Simulation summary

Within DFT (r2SCAN), AgCdAlTe$_{3}$ (silver cadmium aluminum telluride) (C222, no. 21) is found to have a net moment of 0.00 μB per atom. Within DFT (r2SCAN), GaAl3O6 (R-3) is found to have a shear modulus of 145 GPa and a Young's modulus of 366 GPa. La$_{2}$Si$_{3}$ (lanthanum silicide) (Imm2, no. 44) was studied in r²SCAN+rVV10, where its bulk modulus equals 72 GPa. Within hybrid DFT (HSE06), Sn$_{5}$Se$_{7}$ (tin selenide) (C2/m, no. 12) is found to have a volume of 27.7 Å³ per atom. Within r²SCAN+rVV10, Hg$_{4}$Te$_{2}$SeS (I$\bar{4}$2m, no. 121) is found to have a transmittance of daylight through a film 10 nm thick of 46 %, a plasmonic quality −ε1/ε2 at 633 nm of 0.00, a reflectance at 633 nm of 34 % and a contrast of the reflectance between polarisations at 633 nm of 5 points. intermetallic Ru$_{5}$Ir (P$\bar{6}$2m, no. 189) was studied in r²SCAN+rVV10, where its net moment equals 0.00 μB per atom. BiMn$_{2}$O$_{2}$(PO$_{4}$) (Pnma, no. 62) was studied in r²SCAN+U, where its bulk modulus equals 93 GPa. Experimentally, TiFeCoSi (F-43m) has a saturation moment per atom of 0.3108 μB (magnetometry). TiFeCoSi (titanium iron cobalt silicide) (F$\bar{4}$3m, no. 216) was studied in DFT (r2SCAN), where its largest atomic moment equals 1.18 μB, its magnetisation equals 0.00 T, its size of the spin polarisation at Fermi level equals 0.00 % and its lead of parallel spins over the best other order equals -32 meV per magnetic atom. Cd$_{5}$SeS$_{4}$ (R3m, no. 160) was studied in G₀W₀@r²SCAN, with spin-orbit coupling where it matters, at 300 K, where its density-of-states mass of the electrons by G0W0 equals 0.16 mₑ. Within DFT (r2SCAN), Sr4Zn (Cmcm) is found to have a largest atomic moment of 0.07 μB, a magnetisation of 0.00 T, a size of the spin polarisation at Fermi level of 0.00 % and a lead of parallel spins over the best other order of -4 meV per magnetic atom. Within a fit to the RPA's screening (on r²SCAN's bands), Ag$_{2}$ZnSiTe$_{4}$ (I$\bar{4}$, no. 82) is found to have an inverse range of the screening of 1.17 Å⁻¹. In experiments on As2Te3 (C2/m), the cohesive energy is 2.64 eV per atom (heats of formation). In experiments on As2Te3 (monoclinic, C2/m), the density is 6.25 g/cm³. Within r²SCAN+rVV10, As$_{2}$Te$_{3}$ (Pnma, no. 62) is found to have a density of 5.46 g/cm³, an energy above competing phases of 49 meV/atom and a cohesive energy of 2.68 eV/atom. Sr(N$_{3}$)$_{2}$ (Fddd, no. 70) (temperature: 100) was studied in DFT (r2SCAN), where its lattice thermal conductivity in its best direction at 100 K by the Boltzmann equation in r2SCAN equals 8.28 W/(m K), its mean lattice thermal conductivity with one isotope of each element at 100 K by the Boltzmann equation in r2SCAN equals 6.95 W/(m K), its share of the heat-carrying phonons' scattering that is by four-phonon collisions at 100 K by the Boltzmann equation in r2SCAN equals 24.9 %, its free path beyond which half of the heat is carried at 100 K by the Boltzmann equation in r2SCAN equals 60.7 nm, its lattice thermal conductivity along a at 100 K by the Boltzmann equation in r2SCAN equals 6.82 W/(m K) and its lattice thermal conductivity along b at 100 K by the Boltzmann equation in r2SCAN equals 8.28 W/(m K). Within r²SCAN+rVV10, the (01-11) surface of Mo2TeSe3 (P3m1) (remark: may be polar) is found to have a surface energy of 1.12 J/m². Within DFT (r2SCAN), intermetallic LaGaBi$_{2}$(11$\bar{2}$1) (P6/mmm, no. 191) is found to have a surface energy of 0.70 J/m². The (010) facet of Ra$_{5}$Nb$_{2}$O$_{10}$ (radium niobium oxide) (Cmc2$_{1}$, no. 36) was studied in DFT (r2SCAN), where its surface energy equals 0.69 J/m². Within DFT (r2SCAN), SrCa2Rh (Pnma) is found to have a net moment of 0.00 μB per atom. Mg$_{2}$CdTeSe$_{2}$ (Cmc2$_{1}$, no. 36) was studied in B3LYP, where its energy of formation equals -1.22 eV per atom. Within the bands' velocities (r²SCAN, with PBEsol's spin-orbit correction), intermetallic Sc$_{3}$PtCu$_{2}$ (P$\bar{3}$m1, no. 164) is found to have a plasma energy in r2SCAN, with any correction for spin-orbit coupling of 3.81 eV. Within DFT (r2SCAN), the (01-18) surface of Fe3Co4Ga (R-3m) is found to have a surface energy of 2.49 J/m². Within an independent-particle absorption spectrum (r²SCAN+rVV10, shifted to G0W0's gap), Mg3SeS2 (P-3m1) is found to have a Abbe number of 28.4, a long-wave birefringence by independent particles of 0.001, a spread of the onset of absorption between polarisations of 0.46 eV, a long-wave refractive index by independent particles of 2.21, an electronic permittivity by independent particles of 4.90 and a theoretical height of the onset of absorption above the band gap of 0.89 eV. Within DFT (r2SCAN), Pr$_{2}$AgSi$_{3}$ (praseodymium silver silicide) (P6/mmm, no. 191) is found to have a bulk modulus of 93 GPa. Lu$_{2}$ZrO$_{5}$ (lutetium zirconium oxide) (C2/m, no. 12) was studied in DFT (r2SCAN), where its bulk modulus equals 163 GPa. Within DFT (r2SCAN), intermetallic Mg$_{3}$Pd$_{4}$Bi (Im$\bar{3}$m, no. 229) is found to have a shear modulus of 30 GPa and a Young's modulus of 82 GPa. Ho3FeO6 (R-3) was studied in DFT (r2SCAN) (remark: 4f moments left out), where its largest atomic moment equals 3.99 μB, its magnetisation equals 0.00 T and its lead of parallel spins over the best other order equals -7 meV per magnetic atom. MgZnTeSe (R3m) was studied in G0W0 with spin-orbit coupling, where its theoretical band gap equals 2.77 eV. Within r²SCAN, static, by perturbation theory, Ra3Y4O9 (R32) is found to have a largest static d for like polarisations of 0.08 pm/V and a powder-averaged static d of 0.0527 pm/V. RbNb$_{4}$HO$_{5}$ (P4/mmm, no. 123) was studied in DFT (r2SCAN), where its root-mean-square Fermi velocity equals 4.55 10⁵ m/s. Within DFT (r2SCAN), Ca$_{2}$Fe$_{2}$N$_{3}$ (calcium iron nitride) (C2/m, no. 12) is found to have a density of 4.20 g/cm³, an energy above competing phases of 6 meV/atom and a cohesive energy of 4.71 eV/atom. intermetallic BaPtIn$_{2}$ (Cmcm, no. 63) was studied in DFT (r2SCAN), where its density equals 8.61 g/cm³, its energy above competing phases equals -21 meV/atom, its cohesive energy equals 3.91 eV/atom and its states at Fermi level equals 0.41 per eV per atom. As measured, Nd2O3 (Ia-3) has a volume of 16.97 Å³/atom (diffraction). Within r²SCANh, C-type Nd$_{2}$O$_{3}$ is found to have a volume of 17.2 Å³ per atom. MgAl$_{2}$GeN$_{4}$ (I$\bar{4}$2m, no. 121) was studied in Boltzmann equation in the hybrid HSE06, where its share of the lattice thermal conductivity that is tunnelling between modes at 300 K by the Boltzmann equation in HSE06 equals 0.24 %, its ratio of the best direction's lattice thermal conductivity to the worst's at 300 K by the Boltzmann equation in HSE06 equals 1.04, its lattice thermal conductivity in its worst direction at 300 K by the Boltzmann equation in HSE06 equals 90.46 W/(m K), its mean width of the phonons, as a share of their frequency, at 300 K by the Boltzmann equation in HSE06 equals 0.26 % and its mean lattice thermal conductivity in HSE06 at 300 K equals 92.9 W/(m K).